| Crystal | Space group | Case | Theory | Cell volume per atom [Å³ per atom] | experimental value |
|---|---|---|---|---|---|
| Ti₆In₂N | P3̄m1 | under 4.5 GPa | SOGGA | 15.2 | - |
| RaMnTeO₆ | P312 | - | SCAN | 15.1 | - |
| Fe₃Pt₂PdNi₆ | Pmm2 | - | SevenNet-l3i5 (machine-learned potential) | 12.4 | - |
| ZrTi₃Co₂Ni₂Ge₄ | Pm | under 3 GPa | SevenNet-l3i5 (machine-learned potential) | 14.1 | - |
| C₄Cl₃CoO₄Si | R3 | uniaxial strain ε = +1.5% along [112̄0] | r2SCAN+rVV10 | 18.5 | - |
| V₂Cu₃ | I4/mmm | - | r2SCAN | 12.2 | - |
| BeTe | F-43m | +2.4% uniaxial strain along [110] | GFN1-xTB (tight binding) | 21.7 | - |
| zinc sulfide | P6₃mc | uniaxial strain ε = -1.2% along [112̄0] | PBEsol | 19.1 | unstrained ZnS (8-layer polytype, P63mc): volume 19.71 Å³/atom (diffraction) |